crystal, space group, system, method, remark, calculated minimum direct band gap [eV], experiment
cubic SrTiO3, Pm-3m, -, revPBE+D3, -, 2.25, "smallest direct gap 3.77 eV (cubic perovskite, single crystal, 300 K, spectroscopic ellipsometry)"
orthorhombic ZnErCsSe3, Cmcm, structure relaxed with r2SCAN+rVV10, HISS, 4f levels left out, 3.51, "optical gap 2.56 eV (for the face normal to the 10.9 Å axis, at an unstated temperature, by optical absorption, on a single crystal)"
YMnO3, P63cm, on the r2SCAN+U structure, LC-ωPBE, -, 7.99, "optical gap 1.35 eV (powder, absorption edge)"
orthorhombic ZnSm2BaO5, Pnma, -, BLYP, 4f levels left out, 3.10, -
FeSi2, Cmce, -, AM05, -, 0.81, "smallest direct gap 0.89 eV (β, 85 K, optical measurements)"
tetragonal BaTiO3, P4mm, -, HSE06, -, 3.89, "smallest direct gap 3.05 eV (tetragonal, single crystal, 298 K, from k^2 extrapolation, optical absorption edge)"
cubic V4GaSe8, -, -, B3LYP, -, 1.29, "band gap 0.17 eV (cubic lacunar spinel, single crystal, 300 K, infrared reflectivity)"
tetragonal TiPbO3, P4mm, -, r2SCAN+D4, -, 2.93, -